Simulation summary

| crystal | symmetry | system | method | remark | result | measured |
|---|---|---|---|---|---|---|
| Mn4Fe4Co | I4/mmm, no. 139 | - | MS0 | doubtful: it includes the strain energy of another functional's geometry | ΔEf 0.04 eV/atom | - |
| BiNbO4 | P-1, no. 2 | - | HSE | - | calculated maximum bandgap in the neighbourhood of the Fermi energy 3.958 eV; calculated HOMO-LUMO gap 3.958 eV | band gap 3.36 eV (powder, diffuse reflectance) |
| PtTe | P42/mmc | - | r2SCAN+SOC | - | mean density of states in a window of roughly ±0.2 eV centred on EF 0.091 states/eV per atom | - |
| Pd8Au2Te | C2/m, no. 12 | (110) face, t_film = 3.9 Å | HSE | - | mean density of states in a window of roughly ±0.2 eV centred on EF 0.519 states/eV per atom | - |
| Cd6HgS3Te4 | R3m, no. 160 | neutral vacant S site (site 3 of 3), supercell size: 42 atoms | HSE | - | calculated maximum bandgap in the neighbourhood of the Fermi energy 0.577 eV; calculated HOMO-LUMO gap 0.577 eV | - |
| Sc6Al2CO | Fm-3m, no. 225 | Al-site Ga, 1 in every 8 substituted | HSE | - | mean density of states in a window of roughly ±0.4 eV centred on EF 0.388 states/eV per atom | - |
| InGa3As4 | P3m1 | Si substituting for In, 1 in 4 | GGA-PBEsol | - | calculated HOMO-LUMO gap 0.000 eV | - |
| MgZnSeTe | R3m | P substituting for Se, 1 in 16 | r²SCAN | - | substitution energy E_sub 2.63 eV | - |
| NaLuO2 | R-3m, no. 166 | - | MACE-MPA-0 (machine-learned potential) | - | average volume per atom 13.3 Å3/atom | - |
| Ti2V3Cu | R-3m | - | GGA-PBEsol | - | average volume per atom 14.0 Å3/atom | - |
| Ba4GeTeIBr | P2/m | - | r²SCAN | - | volumetric mass density 4.627 g/cm^3; mean nearest-neighbour distance 3.366 Å; a-axis lattice constant 8.488 Å; unit-cell parameter b 4.941 Å; c lattice constant 8.668 Å; lattice angle β of the conventional cell 109.3 degrees | - |
| La2SnPbO2 | P4mm, no. 99 | - | HISS | doubtful | mean density of states in a window of roughly ±0.4 eV centred on EF 0.183 states/eV per atom | - |